According to HSE06 hybrid DFT, triclinic GaAlZn2Ag2Te6 [P1, No. 1] has an electron band mass of 0.13 mₑ.

According to r2SCAN meta-GGA, Al substituting for Sn in Zr5Sn3 [P63/mcm] (1 in 12) has a density of states within about 0.4 eV of the Fermi energy of 0.571 states/eV per atom.

At the HSE06 hybrid DFT level, the (001) surface of Sc2TaNbGe2 [P-4m2] (22.1 Å film) shows a calculated VBM–CBM gap of 0.00 eV.

At the DFT (PBEsol) level, the (001) surface of Ti3Zn2O [P4132] (8.4 Å film) shows a WF of 3.72 eV.

According to vdW-DF-cx, tetragonal GeSe2 [P4_12_12, No. 92] has a hole effective mass (harmonic mean over directions) of 0.691 mₑ.

According to vdW-DF3-opt2, a neutral S vacancy in Y2CS [R-3m] (28-atom cell) has a calculated energy separation between the highest filled and lowest empty states of 0.000 eV.

According to r2SCAN meta-GGA, Al_{In} in cubic InCu4Mg [F-43m, No. 216] (1 out of 4) has a substitution energy of -0.06 eV.

At the PBEsol+DMFT level, a (001) slab of tetragonal NiPt2 [I4/mmm, No. 139] (slab thickness = 16.5 Å) shows a largest long-lived d-shell local moment in the paramagnetic state of 0.411 μB, a largest instantaneous d-electron local moment of 1.085 μB and a m*/m_band of 1.458.

According to r2SCAN+rVV10, a 2D sheet of monoclinic HfSnSe3 [P2_1/m, No. 11] (1-layer slab) has an E_f of -0.99 eV atom⁻¹.

According to HISS+SOC, a (001) slab of monoclinic Au2CsF7 [C2/c, No. 15] (slab thickness = 12.6 Å) has an electron affinity (EA) of 4.75 eV.

At the HISS level, the (100) surface of Lu2Au2Sn [P42/mnm] (11.6 Å film) (remark: doubtful: it includes the strain energy of another functional's geometry) shows a surface energy γ of 1.37 J m⁻².

According to r2SCAN meta-GGA, GeSi5 [R3] has a calculated largest eigenvalue gap in the neighborhood of the Fermi level of 0.597 eV and a calculated energy separation between the highest filled and lowest empty states of 0.597 eV.

At the DFT (PBEsol) level, a (10-10) slab of trigonal Al2GaP3 [P31m, No. 157] (slab thickness = 11.6 Å) shows an electron affinity (EA) of 4.06 eV.

According to MN12-L, Hg_{Au} in tetragonal Ag3Au [I4/mmm, No. 139] (1 out of 8) has a density of states within about 0.4 eV of the Fermi energy of 0.262 states/eV per atom.

At the PBEsol+SOC level, Co_{Nb} in monoclinic Nb2O5 [C2/m, No. 12] (Co doping level: 25%) (remark: doubtful: the cells may be in different spin or electronic states, so their differences needn't come from the stated change) shows a calculated largest eigenvalue gap in the neighborhood of the Fermi level of 0.970 eV and a calculated energy separation between the highest filled and lowest empty states of 0.000 eV. In the lab, undoped Nb2O5 (amorphous) shows a band gap of 3.4 eV.

At the DFT (PBEsol) level, Co_{Rh} in rhombohedral Al3RhMg2 [R-3m, No. 166] (1 out of 4) shows a substitution energy of 1.36 eV.

At the DFT (PBEsol) level, Sb_{Te} (site 3 of 5) in a sheet of Ga4In2Te5Se (1 out of 15) (remark: doubtful) shows a WF of 5.05 eV.

At the DFT-LDA level, In substituting for Zn (next to 4 Te) in Cd2Zn2STe3 [Pm] (1 in 8) shows a calculated largest eigenvalue gap in the neighborhood of the Fermi level of 0.459 eV and a calculated energy separation between the highest filled and lowest empty states of 0.000 eV.

At the PET-OMAD-S (machine-learned potential) level, Br_{Se} (site 1 of 4) in triclinic KSb2Se4 [P-1, No. 2] (1 out of 16) shows a substitution energy of -0.44 eV.

At the HSE06 hybrid DFT level, tetragonal Co4RuSi5 [P4/mmm, No. 123] (remark: doubtful: it includes the strain energy of another functional's geometry) shows an E_f of -0.26 eV atom⁻¹.

At the DFT (PBEsol) level, a (11-20) slab of rhombohedral NbZr2HfN4 [R3m, No. 160] (slab thickness = 4.8 Å) shows a WF of 3.47 eV.

According to mBEEF, Hf_{Ta} (site 3 of 3) in rhombohedral WTa3O6 [R3, No. 146] (1 out of 12) (remark: doubtful: the cells may differ in a second way, such as a distortion that only some of them made, so their differences needn't come from the stated change) has a density of states within about 0.4 eV of the Fermi energy of 0.336 states/eV per atom.

At the optB88-vdW level, monoclinic RhCoMgCa2 [C2/c, No. 15] (remark: doubtful: it includes the strain energy of another functional's geometry) shows a formation energy referenced to the Immm phases of Ca2MgRh2 and Ca2MgCo2 of 0.264 meV/atom.

At the DFT (PBEsol) level, orthorhombic GaZnBa [Pnma, No. 62] shows a V/N of 24.3 Å³/atom.

At the DFT-LDA level, Cl substituting for S in RhBiS2 [R-3m] (1 in 14) (remark: doubtful: it includes the strain energy of another functional's geometry) shows a substitution energy of 0.07 eV.

According to WC, neutral Pb_{i} in tetragonal PbPt5Si [P4/mmm, No. 123] (28-atom supercell, referenced to the pure elements) (remark: doubtful: it includes the strain energy of another functional's geometry) has a formation energy E_f of 4.00 eV.

At the MACE-MPA-0 (machine-learned potential) level, neutral V_{Sc} (site 2 of 3) in orthorhombic Sc5AsSe4 [Immm, No. 71] (30-atom supercell, referenced to the pure elements) shows a formation energy E_f of 0.52 eV.

According to vdW-DF2, a (010) slab of orthorhombic Ir2S3 [Pbcn, No. 60] (slab thickness = 6.0 Å) (remark: doubtful) has a WF of 5.31 eV.

According to MVS, a sheet of MgPSe3 [R-3] (2 layers) has an ionization potential (IP) of 6.52 eV.

At the HSE06 hybrid DFT level, Ba3In2O6 [I4/mmm] shows a calculated largest eigenvalue gap in the neighborhood of the Fermi level of 2.145 eV and a calculated energy separation between the highest filled and lowest empty states of 2.145 eV. Measurements on it find a band gap of 2.8 eV (tetragonal, powder).

At the r2SCAN meta-GGA level, a slab model of the (100) surface of Rh5Nb (about 8 Å thick, with hafnium in place of the outermost niobium) shows a density of states within about 0.2 eV of the Fermi energy of 1.262 states/eV per atom.

According to r2SCAN meta-GGA, neutral V_{Sc} (4-fold site) in orthorhombic Sc2Ba2O5 [Ima2, No. 46] (36-atom supercell, referenced to the pure elements) has a formation energy E_f of 12.04 eV.